DFT results

| crystal | space group | case | measured | functional | remark | result |
|---|---|---|---|---|---|---|
| tetragonal TiNbO<sub>4</sub> | I-4m2 | [001] axis strained uniaxially by +4.5% | - | MACE-MPA-0 (machine-learned potential) | - | energy relative to the unstrained structure 8.051 meV atom⁻¹; uniaxial tensile stress (negative in compression) 4.310 GPa |
| cubic NiAg<sub>3</sub> | Pm-3m | - | - | PBEsol | doubtful | density of states within about 0.2 eV of the Fermi energy 0.565 states/eV per atom |
| A15 Mo<sub>3</sub>Ga | Pm-3n | - | volume = 15.05 Å³/atom (35 K, diffraction) | PET-OMAD-S (machine-learned potential) | - | atomic volume 14.8 Å^3/atom |
| tetragonal HfSiC<sub>2</sub> | P-4m2 | - | - | PBEsol | - | theoretical density 7.402 g/cm^3; mean nearest-neighbor separation 1.990 Å; length of lattice vector a 3.285 Å; unit-cell edge length c 4.793 Å; average nearest-neighbor distance at the 4-coordinate Hf site 2.133 Å |
| H12CuSnN2O6 | P-1 | - | - | rev-vdW-DF2 | doubtful | hole effective mass m<sub>h</sub>* harmonically averaged over directions 3.191 m_e |
| Sn3GeS4 | Cm | - | Ge0.25Sn0.75S (Pnma): band gap = 1.27 eV (nanostructure, diffuse reflectance) | PBE0 | - | calculated energy band gap 1.46 eV |
| cubic GaSb | F-43m | with the lattice vectors of InSb | unstrained GaSb (zincblende, F-43m): bulk modulus = 56.3 GPa | MACE-MPA-0+D3(BJ) (machine-learned potential) | - | bulk modulus 18 GPa |
| hexagonal WMoSe<sub>2</sub>Te<sub>2</sub> | P-6m2 | - | - | MACE-MPA-0+D3(BJ) (machine-learned potential) | - | elastic constant C<sub>44</sub> 8.09 GPa; Poisson's ratio (Hill) 0.263 |